MgZn2N2 (P-3m1) by r2SCANh => volume 11 Å³/atom
Pt4Cu3 (P63/mmc) by r²SCAN => volume 14 Å³/atom
KCuIr2S4 (P-3m1) by HSE => volume 19 Å³/atom
OsPd8Au3Sn12 (P2/m) by r²SCAN => volume 21 Å³/atom
NbGeSb (Pnma) by r²SCAN => volume 19 Å³/atom
Mo5SiB2 (I4/mcm) by r²SCAN => volume 13 Å³/atom; vs measured: volume 12.47 Å³/atom (diffraction)
Ta3Zn2N2 (P63/mmc) by r²SCAN => volume 13 Å³/atom
TcFeAl2 (Fm-3m) by r²SCAN => volume 13 Å³/atom
LiRh4In5 (P4/m) by r2SCAN+rVV10 => volume 17 Å³/atom
Mo7Se20 (P3) by r2SCAN+rVV10 => volume 25 Å³/atom
HgZn36Mn2PtTe40 (Pm) by r2SCAN+rVV10 => volume 28 Å³/atom
Zn5O4F2 (Pnnm) by r²SCAN => volume 12 Å³/atom
Cu12CdZn5Ge5PoSe24 (C2) by HSE => volume 23 Å³/atom
Zn12TlSn12As6P17 (P1) by r2SCANh => volume 24 Å³/atom
Cs2Rb3Na2Ag8V5O20 (I222) by r2SCAN+rVV10 => volume 16 Å³/atom
Al2TeSe2 (Cc) by r2SCAN+rVV10 => volume 27 Å³/atom
HfSnO4 (P2_1/c) by r²SCAN => volume 12 Å³/atom
Nb4SeS7 (P-3m1) by r2SCAN+rVV10 => volume 20 Å³/atom
Ta41Sb8Se8 (C2) by r²SCAN => volume 20 Å³/atom
Hf2Zr3Si3 (P6_3/mcm) by r²SCAN => volume 19 Å³/atom
Li2Ca2Mg2Sn2Te7 (R-3m) by r²SCAN => volume 29 Å³/atom
Bi2Cr5O18 (P1) by r2SCAN+rVV10 => volume 15 Å³/atom
Mg4Sb2O9 (P-3c1) by HSE => volume 11 Å³/atom
NbPd3 (P6_3/mmc) by r²SCAN => volume 15 Å³/atom; vs measured: NbPd3 (I4/mmm): volume 15.01 Å³/atom (diffraction)
CaTh(AsO4)(PO4) (I-4m2) by r²SCAN => volume 13 Å³/atom
AlV2O4 (P2_1/m) by r²SCAN => volume 10 Å³/atom; vs measured: AlV2O4 (Fd-3m): volume 9.82 Å³/atom (diffraction)
Rh5Ru2O12 (P-1) by r²SCAN => volume 11 Å³/atom
SnGe5Si2 (I-4) by HSE => volume 23 Å³/atom
LiNbIrAl (F-43m) by r2SCAN+rVV10 => volume 14 Å³/atom
Cd14SiTe16 (I-42m) by r2SCAN+rVV10 => volume 34 Å³/atom
HgZnGa3As3Se2 (R3m) by r2SCAN+rVV10 => volume 24 Å³/atom
Y5SiSe4 (Immm) by r²SCAN => volume 24 Å³/atom